crystal; symmetry; measured; functional; remark; formation energy per atom [eV/atom]
rhombohedral YCsCl₂Br₂; R3m, rhombohedral; -; DFT (LDA); doubtful: it includes the strain energy of another functional's geometry; -2.23
rhombohedral PbNiBr₆; R3̄, rhombohedral; -; DFT-PBEsol; -; -0.56
tetragonal Ga₂CuNiZn₄; P4/mmm, tetragonal; -; DFT (LDA); doubtful: it includes the strain energy of another functional's geometry; -0.02
trigonal Zr₃TiC₂Sn₂; P3m1, trigonal; -; optB88-vdW; -; -0.83
monoclinic GaAl₃Mg₂Te₈; C2, monoclinic; -; PET-OMAD-S (machine-learned potential); -; -0.50
Pb5Se6; R-3m; -; r2SCAN+rVV10; -; -0.52
rhombohedral CuTeAsSe; R3m, rhombohedral; -; rVV10; doubtful: it includes the strain energy of another functional's geometry; 0.05
rhombohedral SnCu₄Mn; R3m, rhombohedral; -; DFT-r2SCAN; -; -0.04
Sr2AgGa; R3m; -; DFT-r2SCAN; -; -0.33
monoclinic Sn₂ZnPbSeS₃; Cm, monoclinic; -; DFT (LDA); doubtful: it includes the strain energy of another functional's geometry; -0.50
orthorhombic Al₂NiRh; Pmma, orthorhombic; -; DFT-r2SCAN; -; -0.91
triclinic CH₂N₄; P1, triclinic; formation enthalpy = 236 kJ/mol (quoted from the NIST WebBook); DFT (LDA); doubtful: it includes the strain energy of another functional's geometry; -0.08
TaNbS2Te2; P3m1; -; r2SCAN-L; doubtful: it includes the strain energy of another functional's geometry; -0.75
tetragonal Ru₄WMo₅; P4/mmm, tetragonal; -; PET-OMat-S (machine-learned potential); -; 0.23
Rh5Pd; P-3m1; -; N12; -; 0.02
tetragonal Al₃Pt₄ErSr₂; P4̄m2, tetragonal; -; DFT-PBEsol; -; -0.93
Zr2SiGeO8; I-4m2; -; DFT-PBEsol; -; -2.96
trigonal Ge₂CuS₃; P3̄m1, trigonal; -; DFT-HSE06; doubtful: it includes the strain energy of another functional's geometry; -0.11
trigonal Al₂Ni₂LaMg; P3̄m1, trigonal; -; MACE-MPA-0 (machine-learned potential); -; -0.43
tetragonal Cr₂Sr₄C; I4₁/amd, tetragonal; -; DFT-r2SCAN; not the ground state; 0.50
rhombohedral AuK₃S₂; R32, rhombohedral; -; DFT (LDA); -; -0.81
CaY2GaO; P4/mmm; -; DFT-r2SCAN; -; -1.55
trigonal Hf₂LiCl₆; P3̄1m, trigonal; -; DFT-r2SCAN; -; -1.75
tetragonal CdPb₄S₄Te; I4/m, tetragonal; -; DFT-HSE06; doubtful: it includes the strain energy of another functional's geometry; -0.50
monoclinic HgCu₂GeS₃Se; Cm, monoclinic; -; DFT-r2SCAN; -; -0.38
Li2BeSiTe4; P1; -; DFT-PBEsol; -; -0.36
Cd2Nb2O7; C2/m; -; DFT-r2SCAN; -; -2.37
trigonal Zn₅SrP₄; P3̄m1, trigonal; -; TPSS; doubtful: it includes the strain energy of another functional's geometry; -0.36
W2MoS5Te; P3m1; -; vdW-DF2; doubtful: it includes the strain energy of another functional's geometry; -0.60
tetragonal IrNa₂Br₅; P4/mmm, tetragonal; -; DFT-r2SCAN; -; -1.00
tetragonal AlCs₃F₆; I4/mmm, tetragonal; -; DFT (LDA); -; -3.31
orthorhombic GaRhZr; Pnma, orthorhombic; -; r2SCAN+SOC; -; -0.88